Simulation summary

compound & symmetry & case & experimental value & method & remark & result \\
\hline
CoCuAl$_2$ intermetallic & Cmmm & $\mathrm{Au_{Cu}}$ (next to 6 Al and 4 Co), 1 out of 9 & - & AM05 & doubtful & electronic DOS in a window of about ±0.4 eV centered on the Fermi energy 0.609 states/eV per atom \\
fluorite-type cobalt disilicide(110) surface & Fm$\bar{3}$m & film thickness 7.5 Å & - & PW91 & doubtful: it includes the strain energy of another functional's geometry & γ$_{surf}$ 1.66 J/m² \\
β-tellurium(IV) oxide & - & free-standing 2D crystal, 2-layer & - & DFT (r2SCAN) & - & E$_{vac}$ − E$_{CBM}$ 3.47 eV \\
CsKBr2 & R-3m & (11-20) surface, 9.9 Å film & - & PW91 & doubtful: it includes the strain energy of another functional's geometry & γ$_{surf}$ 0.17 J/m² \\
3R-MoSe2 & R3m & sheet, 1 layer & MoSe2 (3-layer polytype, R3m): optical gap = 1.4 eV (nanostructure, 2 layers, 4 K, photoluminescence) & hybrid DFT (HSE06) & doubtful: the step to a band edge, which was taken from another method's bands, may not hold here & theoretical E$_{gap}$ 2.13 eV \\
FeCoB & Fmmm & (110) surface, 5.3 Å film & - & DFT-PBEsol & - & net magnetic moment μ 1.11 μB per atom \\
MoReS$_4$ (molybdenum rhenium sulfide) & - & $\mathrm{V_{S}}^{×}$ (next to 2 Mo and 1 Re) in a sheet, 36-atom supercell, referenced to the pure elements & - & DFT-PBEsol & - & formation enthalpy 1.30 eV \\
ordered Si$_{0.5}$Ge$_{0.5}$(11$\bar{2}$0) surface & R$\bar{3}$m & H-capped slab of thickness 9.9 Å & - & DFT-PBEsol & - & E$_{vac}$ − E$_{CBM}$ 3.66 eV \\